Simulation summary

Compound, Space group, System, Functional, Remark, Result, measured
BiGeLiTe3, P3m1, -, GAM, -, lowest optical phonon at the zone centre (negative if imaginary) 15.30 cm⁻¹, -
Al4Co2Pt, R-3m, -, optPBE-vdW, -, density of states within about 0.2 eV of the Fermi level 0.401 states/eV per atom, -
Al3NiPt2, P4/mmm, -, LDA, -, calculated band gap 0.00 eV, -
Br12OsS2, C2/m, under 1.5 GPa, MS0, -, largest spin moment on one atom 1.394 μB, -
Zr2IrCo, R-3m, -, GGA-PBEsol, -, net magnetic moment 0.00 μB/atom, -
MnNbZn4, F-43m, -, PET-OMat-S (machine-learned potential), -, longitudinal speed of sound in a polycrystal 4.832 km/s; transverse speed of sound in a polycrystal 2.803 km/s; elastic Debye temperature 378.1 K, -
Fe4Ni5, I4/m, under 5 GPa, PBEsol+DMFT, -, largest lasting moment of a d shell in the paramagnet 1.848 μB; largest instantaneous moment of a d shell 2.378 μB, -
CuF2O3W, P21/m, under 16 GPa, GGA-PBEsol, -, net magnetic moment 0.14 μB/atom, -
MgOSc3, Cmmm, -, r²SCAN, -, lattice constant a 6.410 Å; lattice constant b 12.83 Å; lattice constant c 4.459 Å; density 3.172 g/cm³; mean distance to the nearest neighbour 2.395 Å, -
AlO3Ti, R-3, "(0001) plane strained biaxially by +1.5%, remaining dimensions unchanged", r²SCAN, -, "density of states within about 0.2 eV of the Fermi level 0.404 states/eV per atom; spin polarisation near the Fermi level 100 %; largest spin moment on one atom 0.862 μB; mean in-plane stress, positive in tension 8.003 GPa", -
C2Hf3In2Zr, P-3m1, ordered P-3m1 structure with 17% unlike-atom pairs, r²SCAN, -, density 10.30 g/cm³; mean distance to the nearest neighbour 2.486 Å; lattice constant a 3.322 Å; lattice constant c 29.70 Å, -
Ga2MoO8Sb, Cmmm, -, r²SCAN, not the ground state, largest spin moment on one atom 0.875 μB, -
NaInO2, R-3m, -, GGA-PBEsol, without LO-TO splitting, highest zone-center phonon frequency 474 cm-1, -
Fe2Ni3Pd3, Pmmm, "(001) biaxial strain, ε = -2%", LDA, -, "energy relative to the unstrained cell 9.024 meV/atom; mean in-plane stress, positive in tension -6.207 GPa", -
B2 neptunium monoselenide, -, -, MS1, -, density of states within about 0.2 eV of the Fermi level 2.602 states/eV per atom; mean Fermi velocity 1.075 10⁵ m/s; spin polarisation near the Fermi level 95.31 %; largest spin moment on one atom 4.486 μB, NpSe (Fm-3m): ordered moment 1.3 μB (for Np)
HfK2Li2S4, C2/m, -, GGA-PBEsol, -, calculated band gap 1.37 eV, -
Tl2Se (dithallium selenide), P-3m1, fixed In2Se cell, GGA-PBEsol, -, elastic constant C33 64.55 GPa; elastic constant C44 33.68 GPa; Poisson's ratio (Hill average) 0.353; longitudinal speed of sound in a polycrystal 2.482 km/s; transverse speed of sound in a polycrystal 1.183 km/s; elastic Debye temperature 133.3 K, -
CoNi2Pb, F-43m, -, GGA-PBEsol, -, mean Fermi velocity 1.861 10⁵ m/s; spin polarisation near the Fermi level -55.57 %, -
α-NbO2, I41/a, "+1% biaxial strain in the (001) plane, other dimensions held", DSH, -, calculated band gap 1.54 eV, unstrained NbO2 (I41/a): band gap 0.88 eV
LiCrO2 (lithium chromite), C2/m, -, HSE06, -, largest spin moment on one atom 2.816 μB, "LiCrO2 (R-3m): ordered moment 2.68 μB (for Cr, neutron diffraction)"
H6SeSBr2, R3m, -, HSE06+D3, -, volume 16.5 Å³/atom, -
Al2As5In6Sb3, R3m, -, GGA-PBEsol, -, volume 29.2 Å³/atom, -
Mg2Cd3AuCu2, C222, -, SevenNet-l3i5 (machine-learned potential), -, formation energy -0.12 eV/atom, -
ZrWSe4, P2/m, -, rVV10, -, lowest optical phonon at the zone centre (negative if imaginary) 63.67 cm⁻¹, -